Calculated properties

| formula | symmetry | case | functional | result | measured |
|---|---|---|---|---|---|
| Mg2SSe (11-20) surface | R-3m, #166 | 5.6 Å thick layer | GGA-PBE | VBM depth below vacuum 4.61 eV | - |
| Ge3SiO8 | Pmmm, #47 | point defect Ga_Ge (site 3 of 3), 1 in every 12 substituted | r²SCAN | substitution energy E_sub 1.30 eV | - |
| MnFeCo6Si8 | R3, #146 | - | PET-OMat-S (machine-learned potential) | ΔEf -0.57 eV/atom | - |
| tetragonal lead monoxide | - | two-dimensional (2D) nanosheet, thickness of 2 layers | HSE06@PBE | calculated E_gap 2.98 eV | bulk PbO (tetragonal alpha-PbO, P4/nmm): band gap = 1.9 eV (optical measurement) |